First-principles data

According to r²SCAN, L12 FePd$_3$ [Pm$\bar{3}$m] has a total magnetic moment per atom of 1.11 μB per atom. In experiments on FePd3 (Pm-3m), the saturation moment per atom is 1.06 μB (Cu3Au type, 300 K).
At the PBE+U level, red bronze KMo$_3$O$_9$ [C2/m] (remark: in its own antiferromagnetic order) shows a total magnetic moment per atom of 0.00 μB per atom.
At the HSE06 level, chalcopyrite CuFeS$_2$ (remark: in its own antiferromagnetic order) shows a total magnetic moment per atom of 0.00 μB per atom.
According to optB88-vdW, triclinic CuWO$_4$ (remark: in its own antiferromagnetic order) has a total magnetic moment per atom of 0.00 μB per atom.
At the HSE06 level, rhombohedral VCl$_3$ [R$\bar{3}$] shows a total magnetic moment per atom of 0.50 μB per atom.
According to BEEF-vdW, pyrite-type NiSe2 [Pa-3] has a total magnetic moment per atom of 0.00 μB per atom.
According to revPBE+D3, B2 LuIr has a total magnetic moment per atom of 0.00 μB per atom.
According to rVV10, α-Ca has a total magnetic moment per atom of 0.00 μB per atom.
According to GGA-PBEsol, A15 Ti$_3$Au has a total magnetic moment per atom of 0.00 μB per atom.
According to HSEsol, L12 YPd3 [Pm-3m] has a total magnetic moment per atom of 0.00 μB per atom.
According to RPBE, hexagonal Y$_5$Sn$_3$ [P6$_3$/mcm] has a total magnetic moment per atom of 0.00 μB per atom.
At the MS2 level, beta-pyrochlore RbOs$_2$O$_6$ shows a total magnetic moment per atom of 0.00 μB per atom.
According to r2SCAN+D4, tetragonal BaMn$_2$Sb$_2$ [I4/mmm] (remark: in its own antiferromagnetic order) has a total magnetic moment per atom of 0.00 μB per atom.
At the SCAN level, Mn2ZnAs2 [P-3m1] (remark: in its own antiferromagnetic order) shows a total magnetic moment per atom of 0.00 μB per atom.
At the revPBE+D3 level, monoclinic KYbW$_2$O$_8$ shows a total magnetic moment per atom of 0.08 μB per atom.
According to HSE06, tetragonal V$_5$Ge$_3$ [I4/mcm] (remark: in its own antiferromagnetic order) has a total magnetic moment per atom of 0.00 μB per atom.
According to revPBE+D3, rhombohedral LuCo$_3$ [R$\bar{3}$m] has a total magnetic moment per atom of 0.91 μB per atom.
At the HSEsol level, rhombohedral Sc$_3$CrO$_6$ [R$\bar{3}$] (remark: in its own antiferromagnetic order) shows a total magnetic moment per atom of 0.00 μB per atom.
At the r²SCAN level, monoclinic Eu$_2$W$_3$O$_{12}$ [C2/c] shows a total magnetic moment per atom of 0.71 μB per atom.
According to MS2, kagome-staircase Ni$_3$V$_2$O$_8$ (remark: in its own antiferromagnetic order) has a total magnetic moment per atom of 0.00 μB per atom.
According to optB86b-vdW, B2 ZrCo has a total magnetic moment per atom of 0.38 μB per atom.
At the r2SCANh level, Rb2CuCl4 [Cmce] shows a total magnetic moment per atom of 0.14 μB per atom.
At the vdW-DF-cx level, thiospinel ZnCr$_2$S$_4$ (remark: in its own antiferromagnetic order) shows a total magnetic moment per atom of 0.00 μB per atom. When it is measured, the saturation moment per atom is 0.8571 μB (single crystal, in a saturating field, 1.5 K, pulsed-field magnetisation).
At the GGA-PBE level, tetragonal EuSe$_2$ [I4/mcm] shows a total magnetic moment per atom of 2.32 μB per atom. Experimentally, it has a saturation moment per atom of 2.333 μB (tetragonal, single crystal, in a saturating field, 2 K, isothermal magnetisation).